Computed values

Hg6CdZnS4Te2Se2 (space group Cm, #8) | DFT-PBEsol | V/N 27.6 Å^3/atom
VPdAu (space group I4mm) | DFT-PBEsol | density of states within about 0.2 eV of the Fermi energy 0.997 states/eV per atom | mean Fermi speed 3.370 10⁵ m/s | GH 74.79 GPa | isotropic Young's modulus in the Voigt–Reuss–Hill (VRH) scheme 199.5 GPa | elastic constant C11 324.3 GPa | elastic constant C12 116.8 GPa
ordered Zr0.75Ti0.25N (space group I4/mmm, #139), hafnium substituting for zirconium (site 1 of 2), 8.33% Hf | DFT-r2SCAN | lattice parameter a 4.514 Å | c-axis length 9.013 Å | average bond length at the dopant site (6 nearest neighbors) 2.226 Å | lattice volume change on a per-atom basis -0.239 %
NiRuScSi2(100) (space group I-4m2, #119), 11.5 Å film | DFT-r2SCAN | average distance from each atom to its closest neighbor 2.406 Å | slab thickness between the outermost nuclei 9.887 Å | minimum distance between any two atoms 2.238 Å
AlSrSiH(11-20) (space group P3m1, #156), 12.6 Å film | HSEsol | VBM depth below vacuum 4.35 eV
AuLa3S6(110) (space group P-1, #2), 7.1 Å film | PBEsol+D3 | VBM depth below vacuum 5.20 eV
O2I (space group P21/c, #14) | r2SCAN+D3(BJ) | lattice parameter a 7.739 Å | cell length b 6.711 Å | c-axis length 8.316 Å; vs expt.: a = 8.483, b = 6.696, c = 8.33 Å (diffraction, on the paper's own axes)
pyrite-type SiN2, ruthenium substituting for silicon, 6.25% Ru | DFT-r2SCAN | total magnetization of the cell 2 Bohr magnetons
Ti3Se2S3Te (space group P1) | vdW-DF-cx | density of states within about 0.4 eV of the Fermi energy 0.360 states/eV per atom
GdRbO2(11-20) (space group R-3m, #166), 3.5 Å film | DFT-PBEsol | E_vac − E_CBM 1.38 eV
HfRuCoAl (space group Imm2) | HISS | calculated band gap 0.85 eV
Ti2NbTe2Se4 (space group C2/m, #12) | optB88-vdW | calculated band gap 0.00 eV
Sn2Pb2MgS5 (space group R3m, #160) | MACE-MPA-0 (machine-learned potential) (remark: without LO-TO splitting) | highest optical phonon frequency at Γ 266 1/cm
PdTa3(010) (space group Cmmm, #65), 11.0 Å film | r2SCAN+SOC (remark: doubtful: it includes the strain energy of another functional's geometry) | surface energy per unit area 2.48 J/m²
ScMoO4F (space group C2/m) | DFT (LDA) (remark: doubtful) | harmonic average of the effective mass of holes over crystal directions 4.117 mₑ
Pd3Au2In2 (space group R-3m), neutral In vacancy, 28-atom cell, from the pure elements | DFT-PBEsol | formation energy E_f 2.02 eV